Q: What does GGA-PBEsol give for a (110)-oriented K3ReH6 surface (Fm-3m, cubic) (6.0 Å thick film)?
A: The net magnetization is 0.20 Bohr magnetons per atom.

Q: What does GGA-PBEsol give for the (100) surface of InMnF3 (Ama2) (8.1 Å film) (remark: not the ground state)?
A: The net magnetization is 1.00 Bohr magnetons per atom.

Task: estimate the r²SCAN result for a (10-11)-oriented MgFe6Ge6 surface (P6/mmm, hexagonal) (3.8 Å thick film).
Answer: net magnetization 1.06 Bohr magnetons per atom

Q: What does HISS give for the (11-20) surface of LiMnIrO6 (P312) (10.0 Å film)?
A: The net magnetization is 0.44 Bohr magnetons per atom.

Task: estimate the r²SCAN result for Ru3Co3Ni2 (Pmm2, orthorhombic).
Answer: net magnetization 0.95 Bohr magnetons per atom

Q: What does HSE give for a (110)-oriented Fr2NaFeCl6 surface (Fm-3m, cubic) (14.6 Å thick film)?
A: The net magnetization is 0.50 Bohr magnetons per atom.

Task: estimate the vdW-DF2 result for a (001)-oriented MnCo2 surface (Cmcm, orthorhombic) (9.7 Å thick film).
Answer: net magnetization 0.30 Bohr magnetons per atom

Task: estimate the r²SCAN result for LaCo2P2 (P4/nmm).
Answer: net magnetization 0.17 Bohr magnetons per atom
Measurements on LaCo2P2 (I4/mmm) find a net moment of 0.184 μB/atom (at 2 K, from Arrott plots of the magnetisation, on a single crystal).

Task: estimate the v2-sregTM result for the (100) surface of FeNbGe2 (P4/nmm) (7.2 Å film).
Answer: net magnetization 0.48 Bohr magnetons per atom

Q: What does r2SCAN+rVV10 give for RbCoBiCl6 (P312)?
A: The net magnetization is 0.33 Bohr magnetons per atom.

Q: What does GGA-PBEsol give for hexagonal close-packed Ni?
A: The net magnetization is 0.64 Bohr magnetons per atom.
Measurements on Ni (fcc, Fm-3m) find a saturation moment per atom of 0.6 μB.

Q: What does GGA-PBEsol give for MnPtCu2 (I4/mmm, tetragonal)?
A: The net magnetization is 1.02 Bohr magnetons per atom.